Simulation summary

PBEsol predicts that AlB2N3 [I-4m2] ((001)-plane biaxial strain: +0.8%) has an isotropic shear modulus μ (Hill approximation) of 219.7 GPa, a VRH Young's modulus of 526.1 GPa, a c11 of 639.2 GPa, a c12 of 38.39 GPa and a c13 of 168.8 GPa.

PET-MAD-S 1.6 (machine-learned potential) gives LaAg3B2 [P6/mmm] an isotropic shear modulus μ (Hill approximation) of 41.38 GPa, a VRH Young's modulus of 110.5 GPa, a c11 of 159.9 GPa, a c12 of 89.40 GPa, a c13 of 91.49 GPa and a c33 of 139.9 GPa.

PET-OMAD-S (machine-learned potential) gives W2RuPt [Pmm2] an isotropic shear modulus μ (Hill approximation) of 135.9 GPa, a VRH Young's modulus of 354.8 GPa, a ν_VRH of 0.306, a longitudinal sound speed in the polycrystalline material of 5.101 km s⁻¹, a transverse wave speed cT in a polycrystalline solid of 2.698 km s⁻¹ and a Debye characteristic temperature from elastic data of 366.0 K.

PET-OMAD-S (machine-learned potential) predicts that cadmium chloride (CdCl2) [Pnnm] (with the lattice vectors of CaCl2) has an isotropic shear modulus μ (Hill approximation) of 7.11 GPa, a VRH Young's modulus of 18.52 GPa, a ν_VRH of 0.302, a longitudinal sound speed in the polycrystalline material of 2.616 km s⁻¹, a transverse wave speed cT in a polycrystalline solid of 1.394 km s⁻¹ and a Debye characteristic temperature from elastic data of 153.2 K.

PET-OMAD-S (machine-learned potential) gives niobium arsenide (NbAs) [I41md] (P = 5 GPa) an isotropic shear modulus μ (Hill approximation) of 80.87 GPa, a VRH Young's modulus of 210.7 GPa, a c11 of 271.0 GPa, a c12 of 170.8 GPa, a c13 of 130.1 GPa and a c33 of 219.9 GPa.

PBEsol gives wurtzite aluminum nitride ((0001)-plane biaxial strain: -1%) an isotropic shear modulus μ (Hill approximation) of 120.3 GPa, a VRH Young's modulus of 304.0 GPa, a c11 of 397.7 GPa, a c12 of 151.8 GPa and a c13 of 111.2 GPa. Experiment gives unstrained AlN (P63mc) a shear modulus of 127 GPa (ceramic), a C11 of 410 GPa, a C12 of 148.5 GPa (single crystal, 300 K) and a C13 of 100 GPa. Experiment gives unstrained AlN (hexagonal, P63mc) a Young's modulus of 310 GPa.

PBEsol predicts that CaAlSiH [P3m1] ((0001)-plane biaxial strain: -2%) has an isotropic shear modulus μ (Hill approximation) of 43.30 GPa, a VRH Young's modulus of 106.0 GPa, a c11 of 172.9 GPa, a c12 of 61.39 GPa and a c13 of 31.92 GPa.

PET-OMAD-S (machine-learned potential) gives lithium hydride (LiH) [Fm-3m] an isotropic shear modulus μ (Hill approximation) of 37.61 GPa, a VRH Young's modulus of 84.48 GPa, a c11 of 87.06 GPa, a c12 of 12.54 GPa, a c44 of 37.84 GPa and a ν_VRH of 0.123. Experiment gives LiH (Fm-3m) a shear modulus of 35.6 GPa (polycrystal, 298 K, 7Li isotope, ultrasound), a Young's modulus of 77.6 GPa (polycrystal, 298 K, 7Li isotope, ultrasound), a C11 of 67.2 GPa (B1, single crystal, 298 K), a C12 of 14.93 GPa (B1, single crystal, 298 K), a C44 of 47.2 GPa (0 K, adiabatic, 7Li isotope) and a Poisson's ratio of 0.106 (isotropic average of measured elastic constants).